Task: estimate the DFT-r2SCAN result for monoclinic Cu2As3P (Pc).
Answer: ε∞ 17.59, frequency of the softest optical mode at the Brillouin-zone center 73 cm^-1 and max. Gamma-point phonon frequency (incl. LO/TO splitting) 390 cm^-1

Task: estimate the DFT-HSE06 result for orthorhombic KNaPdTe2 (Cmc2_1).
Answer: calculated band gap Eg 1.34 eV

Q: What does DFT-r2SCAN give for Heusler Ru2MnGa (Fm-3m)?
A: The density is 10.25 g/cc, the energy relative to competing phases is -73 meV per atom, the cohesive energy is 5.00 eV atom⁻¹ and the density of states at the Fermi energy is 0.43 per eV per atom.

Q: What does DFT-HSE06 give for tetragonal ScTiN2 (I4_1/amd)?
A: The magnetic moment is 0.03 μB/atom.

Q: What does DFT-r2SCAN give for orthorhombic BaMg2Se2S (Cmc2_1)?
A: The magnetic moment is 0.00 μB/atom.

Task: estimate the DFT-r2SCAN result for tetragonal LiRhF4 (I4_1md).
Answer: magnetic moment 0.00 μB/atom

Task: estimate the DD-r2SCANH with spin-orbit coupling result for rhombohedral Tl3MoO3F3 (R3).
Answer: calculated band gap Eg 4.79 eV

Task: estimate the DFT-r2SCAN result for TaRuSi (Pnma).
Answer: calculated band gap Eg 0.00 eV
As measured, TaRuSi (Ima2) has a band gap of 0 eV (a metal, no gap).

Q: What does DFT-HSE06 give for tetragonal LiBeAs (P4/nmm)?
A: The static εr is 14.9.

Task: estimate the DFT-r2SCAN result for hexagonal BaPdP (P-6m2) (wavelength: 633, thickness: 10).
Answer: minimum plasma frequency over polarization directions 1.08 eV, transparency bandwidth above the lowest plasmon energy 0.00 eV, R(633 nm) 47 %, LSPR quality factor −ε′/ε″ (λ = 633 nm) 0.00, lightness in CIE L*a*b* colour space 77 and a* -6

Task: estimate the DFT-HSE06 result for trigonal LiSbTeO6 (P312).
Answer: calculated min. direct gap 4.28 eV

Q: What does DFT-PBEsol give for orthorhombic HfIrSi (Pnma)?
A: The ωln is 14.9 meV, the clean-limit London penetration depth is 91 nm, the coherence length ξ of the defect-free superconductor is 52 nm, the relative width of the superconducting gap distribution on the Fermi surface is 24 % and the λ⟨ω²⟩ is 296 meV².